Within DFT-HSE06, CsGeBr2Cl (P3m1) is found to have a calculated minimum direct band gap of 1.88 eV.

When H2O (I41/amd) is measured, the density is 1.5 g/cm³ (ice VIII, 110 K). When H2O (hexagonal, P63/mmc) is measured, the cohesive energy is 3.3365 eV per atom (0 K). Within r2SCAN+rVV10, H₂O (I4₁/amd) is found to have a mass per unit volume of 1.64 g cm⁻³, an energy above the lowest-energy combination of other phases of -344 meV/atom and an E_coh of 3.57 eV atom⁻¹.

In experiments on LiCoO2 (R-3m), the formation enthalpy is -679.6 kJ/mol (powder, 300 K). LiCoO2 (P-1) was studied in DFT-r2SCAN, where its ΔHf equals -1.6 eV atom⁻¹.

Co9Ga8Ge2 (R-3m) was studied in DFT-r2SCAN, where its mass per unit volume equals 8.94 g cm⁻³, its energy above the lowest-energy combination of other phases equals 35 meV/atom, its E_coh equals 3.98 eV atom⁻¹ and its DOS(EF) equals 0.30 per eV per atom.

WOsSi (F-43m) was studied in r2SCAN+rVV10, where its calculated E_gap equals 0.0 eV.

MgZrF₆ (R3̄) was studied in DFT-HSE06, where its calculated E_gap equals 9.3 eV.

Within DFT-r2SCAN, CaRhF₇ (P2₁) is found to have a ΔHf of -2.4 eV atom⁻¹.

Within DFT-r2SCAN, Cr₂Ru₂C (P6₃/mmc) is found to have a rigidity modulus of 162 GPa and an elastic modulus of 393 GPa.

Ba₃Lu₂Hf₃O₁₂ (R3) was studied in DFT-HSE06, where its calculated E_gap equals 5.8 eV.

Within r2SCAN+rVV10, Mg5Po3Te2 (Cmc21) is found to have a V/N of 36 A^3/atom.

As measured, LiNiPO4 (olivine, Pnma) has an ordered moment of 2.2 μB (for Ni). Within r2SCAN+U, LiNiPO₄ (Pc) is found to have a highest magnetic moment on any atom of 1.67 μB, a spontaneous magnetization of 0.00 T and an energetic preference for ferromagnetism over the lowest-lying alternative ordering of -4 meV per magnetic atom.

S2Br2 (Aea2) was studied in DFT-HSE06, where its calculated minimum direct band gap equals 3.13 eV.

Rb₂RaF₄ (Pbam) was studied in DFT-r2SCAN, where its V/N equals 22 A^3/atom.

GaSe5SCl3 (Cm) was studied in rev-vdW-DF2, where its V/N equals 33 A^3/atom.

Within DFT-r2SCAN, YAgGa (C2/m) is found to have a mass per unit volume of 7.02 g cm⁻³, an energy above the lowest-energy combination of other phases of 29 meV/atom, an E_coh of 3.82 eV atom⁻¹ and a DOS(EF) of 0.43 per eV per atom.

When CrB2 (P6/mmm) is measured, the volume is 7.82 Å³/atom (diffraction). Within DFT-PBE, CrB2 (R-3m) is found to have a V/N of 8 A^3/atom.